DFT-PBEsol run on ordered Ti₀.₅Zr₀.₅N in P6̄m2 finished: density of states N(E) averaged over approximately E_F ± 0.2 eV = 0.272 states/eV per atom
RPBE run on AlAuLu₂Se₅ in P3m1, pressure: 2 GPa finished: density of states N(E) averaged over approximately E_F ± 0.2 eV = 0.149 states/eV per atom
DFT-PBEsol run on AgIn2Sn2 in Fmm2, at 1 GPa finished: density of states N(E) averaged over approximately E_F ± 0.2 eV = 0.457 states/eV per atom
DFT-PBEsol run on GaInNSb in Cm finished: density of states N(E) averaged over approximately E_F ± 0.2 eV = 0.372 states/eV per atom, average band velocity magnitude at E_F = 5.994 10⁵ m/s
DFT-PBEsol run on AgHf₂ in I4/mmm finished: density of states N(E) averaged over approximately E_F ± 0.2 eV = 0.416 states/eV per atom, average band velocity magnitude at E_F = 4.682 10⁵ m/s, melting temperature T_m = 1706 K
PW91 run on Cu₃Ir₃V₂ in P4̄m2, pressure: 20 GPa finished: density of states N(E) averaged over approximately E_F ± 0.2 eV = 0.936 states/eV per atom
LAK run on Sn₃C₅ in P4̄3m (remark: doubtful) finished: density of states N(E) averaged over approximately E_F ± 0.2 eV = 0.079 states/eV per atom
DFT-PBE run on ordered ZrSi₀.₅Ge₀.₅ in Pmmm finished: density of states N(E) averaged over approximately E_F ± 0.2 eV = 0.405 states/eV per atom
DFT-PBEsol run on B2 MgY in Pm-3m finished: density of states N(E) averaged over approximately E_F ± 0.2 eV = 1.273 states/eV per atom, average band velocity magnitude at E_F = 2.983 10⁵ m/s
DFT-PBEsol run on FeNi₃ in R3̄m, (0001) biaxial strain, ε = -1.5% finished: density of states N(E) averaged over approximately E_F ± 0.2 eV = 1.212 states/eV per atom, average band velocity magnitude at E_F = 2.750 10⁵ m/s, spin polarisation near the Fermi level = -59.05 %, largest on-site spin moment = 2.273 Bohr magnetons, total energy per atom referenced to zero strain = 7.308 meV atom⁻¹, half-trace of the in-plane stress tensor (compression negative) = -7.548 GPa; vs experiment: unstrained FeNi3 (Pm-3m): ordered moment 2.97 μB (for Fe, neutron diffraction)
revPBE run on titanium(IV) carbide (TiC) in Fm3̄m, at the lattice parameters of VC finished: density of states N(E) averaged over approximately E_F ± 0.2 eV = 0.139 states/eV per atom, arithmetic mean of the Voigt and Reuss shear moduli = 230.0 GPa, VRH Young's modulus = 576.8 GPa, C11 = 813.7 GPa, C12 = 179.1 GPa, C44 = 185.0 GPa; vs experiment: unstrained TiC (Fm-3m): shear modulus 186 GPa (single crystal, 298 K), C11 513 GPa (single crystal, 298 K), C44 180.9 GPa (single crystal, 298 K); unstrained TiC (NaCl structure, Fm-3m): C12 113 GPa; unstrained TiC (fcc, Fm-3m): Young's modulus 451 GPa
DFT-PBE run on Cu3Au-type Ni₃Pt, at the lattice parameters of MnNi₃ finished: density of states N(E) averaged over approximately E_F ± 0.2 eV = 1.577 states/eV per atom, spin polarisation near the Fermi level = -61.38 %, arithmetic mean of the Voigt and Reuss shear moduli = 114.7 GPa, VRH Young's modulus = 304.2 GPa, C11 = 380.9 GPa, C12 = 245.8 GPa
DFT-PBE run on IrAl in P3m1, -2% biaxial strain in the (0001) plane finished: density of states N(E) averaged over approximately E_F ± 0.2 eV = 0.564 states/eV per atom, total energy per atom referenced to zero strain = 13.71 meV atom⁻¹, half-trace of the in-plane stress tensor (compression negative) = -8.064 GPa
DFT-PBE run on T′-lanthanum copper oxide in I4/mmm (remark: doubtful) finished: density of states N(E) averaged over approximately E_F ± 0.2 eV = 0.117 states/eV per atom
DFT-r2SCAN run on Ga₃P₂As in P3̄m1, at the lattice parameters of In₃P₂As finished: density of states N(E) averaged over approximately E_F ± 0.2 eV = 0.528 states/eV per atom
revPBE run on ZnMn₃N in Pm3̄m (remark: not the ground state) finished: density of states N(E) averaged over approximately E_F ± 0.2 eV = 0.911 states/eV per atom, spin polarisation near the Fermi level = -19.70 %, largest on-site spin moment = 1.557 Bohr magnetons; vs experiment: ordered moment 1 μB (cubic, for Mn, 4.2 K, Mn II site)